HfS3 (P21/m): calculated and measured properties

Highest zone-center phonon (calculated without LO-TO splitting): calculated: rVV10 491.3 cm⁻¹; r2SCAN+D3(BJ) 533.6 cm⁻¹; r2SCAN+rVV10 531 cm⁻¹; MACE-MPA-0+D3(BJ) (machine-learned potential) 482 cm⁻¹; PET-OMat-S+D3(BJ) (machine-learned potential) 519.5 cm⁻¹; PBE+D3(BJ) 506.4 cm⁻¹; HSE06+D3 553.7 cm⁻¹; DFT (LDA) 494.9 cm⁻¹; optB88-vdW 495.6 cm⁻¹ | experiment: 524 cm⁻¹ (monoclinic P2_1/m, single crystal, 300 K, Raman)
Band gap: calculated: vdW-DF-C09 1.00 eV; HSE06+D3(BJ) 1.84 eV; rVV10 1.17 eV; GW (G0W0 from r2SCAN) 2.33 eV; an optimally tuned hybrid with spin-orbit coupling 2.26 eV; optB88-vdW 1.12 eV; DFT (PBEsol) 0.94 eV; DFT (LDA) 0.85 eV; PBE0 2.87 eV; DFT (r2SCAN) 1.40 eV; DFT (PBE) 1.01 eV; r2SCANh 1.99 eV; DD-PBE0 1.90 eV; GW (G0W0 from PBE) 1.86 eV | experiment: 1.95 eV (optical gap, ZrSe3 type, diffuse reflectance spectroscopy)
Density: calculated: DFT (r2SCAN) 5.38 g/cm³; PBE+D3(BJ) 5.746 g/cm³; HSE06+D3 5.545 g/cm³; rev-vdW-DF2 5.6 g/cm³; r2SCAN+D3 5.59 g/cm³; r2SCAN+D4 5.52 g/cm³; r2SCAN+D3(BJ) 5.636 g/cm³; r2SCAN+rVV10 5.58 g/cm³ | experiment: 5.7 g/cm³